When GeMn₃ in Pm3̄n (on the lattice of Mo3Ge) is calculated with MACE-MPA-0 (machine-learned potential), the incompressibility is 18 GPa. In the lab, unstrained GeMn3 (hexagonal kagome, antiferromagnetic, P63/mmc) shows a bulk modulus of 65.9 GPa (single crystal, 300 K, resonant ultrasound spectroscopy).
We ran DFT (PBEsol) on NiP₂U in P4/nmm and found that its incompressibility is 157 GPa.
When HgMg₇S₆Se₂ in P3m1 is calculated with PET-MAD-S 1.6 (machine-learned potential), the incompressibility is 54 GPa.
We ran DFT (PBEsol) on NZn₄ in Pm3̄m and found that its incompressibility is 99 GPa.
We ran MACE-MPA-0 (machine-learned potential) on In2CO in R-3m and found that its incompressibility is 115 GPa.
When HfLiPbRh in F4̄3m is calculated with optB88-vdW, the incompressibility is 114 GPa.
When Sc2S2Te in Immm is calculated with DFT (PBEsol), the incompressibility is 53 GPa.
We ran PET-OMat-S (machine-learned potential) on GaHf₄S₈ in F4̄3m (on the lattice of Ti4GaS8) and found that its incompressibility is 101 GPa.
We ran DFT (PBEsol) on TaPd3 in Pmmn and found that its incompressibility is 236 GPa.
When Lu4AsP3 in Pm-3m is calculated with DFT (PBEsol), the incompressibility is 92 GPa.
We ran HSE06 hybrid DFT on Sr2In6Sn in P-3m1 and found that its incompressibility is 39 GPa.
When Cd₄MnPd₅ in P4/mmm is calculated with r2SCAN meta-GGA (remark: not the ground state), the incompressibility is 130 GPa.